First-principles data

Within PBEsol, the Li₂PdAl(110) surface (#216) (4.3 Å thick) (remark: doubtful) is found to have an electronic density of states near the Fermi level (within about 0.2 eV) of 0.399 states/eV per atom.
Within r²SCAN, LiGaSi (#216) is found to have a polycrystalline Poisson's ratio ν (Hill average) of 0.183, a polycrystalline longitudinal elastic wave velocity vl of 6.264 km/s, a transverse elastic wave velocity in the polycrystal of 3.904 km/s and an elastic Debye temperature θD of 499.9 K.
BeZn₂S₃ (#156) was studied in MACE-MPA-0 (machine-learned potential), where its volume per atom equals 18 Å³/atom.
Within PBEsol, the Si₂CGe(112̄0) surface (#156) (5.1 Å thick) is found to have a mean NN distance of 1.996 angstrom, a separation of the film's two opposite outermost atomic planes of 4.590 angstrom and a shortest interatomic distance of 1.797 angstrom.
ordered Cd₀.₅Mg₀.₂₅Zn₀.₂₅S₀.₇₅Te₀.₂₅ (#6) was studied in HSE06, where its computed widest DOS gap near the Fermi level EF equals 2.068 eV and its computed gap between the highest occupied and lowest unoccupied levels equals 2.068 eV.
The (001) surface of AlTaO4 (P2/c) (9.8 Å film) was studied in PBEsol, where its ionization energy equals 6.8 eV.
Zn₂Sn₃O₈ (#186) was studied in HSEsol, where its computed widest DOS gap near the Fermi level EF equals 3.058 eV and its computed gap between the highest occupied and lowest unoccupied levels equals 3.058 eV.
Cl substituting for Se (next to 3 Mo) in WMoSe4 (P-6m2) (6.25% Cl) was studied in PBE+D3(BJ), where its unit cell dimension a equals 3.265 angstrom, its length of lattice vector c equals 12.72 angstrom, its mean dopant-site bond length (CN = 3) equals 2.499 angstrom and its relative change in volume per atom equals -0.838 %.
Within PBE, the ZrGeTe(100) surface (#129) (5.8 Å thick) is found to have a surface energy γ of 1.2 J m-2.
Ga substituting for Ge (site 1 of 3) in SnGe3C4 (Pm) (1 in 12) was studied in PBE, where its substitutional energy equals -0.4 eV.
Cu (Fm-3m) was studied in PW91, where its polycrystalline Poisson's ratio ν (Hill average) equals 0.342, its polycrystalline longitudinal elastic wave velocity vl equals 4.999 km/s, its transverse elastic wave velocity in the polycrystal equals 2.451 km/s and its elastic Debye temperature θD equals 360.2 K. Experimentally, it has a Poisson's ratio of 0.34 (fcc, 298 K), a longitudinal speed of sound of 4.76 km/s (polycrystal, 295 K), a transverse speed of sound of 2.325 km/s (polycrystal, 295 K) and a Debye temperature of 315 K (3-layer polytype, calorimetric, Debye curve fitted where Cm = half of 3R).
Al-site Ge (Ge_Al) in AlN (#216) (site fraction 1/27) was studied in PBE+D3 (remark: doubtful), where its total spin moment per cell equals 0.319 μB and its largest local magnetic moment (spin contribution) equals 0.013 μB.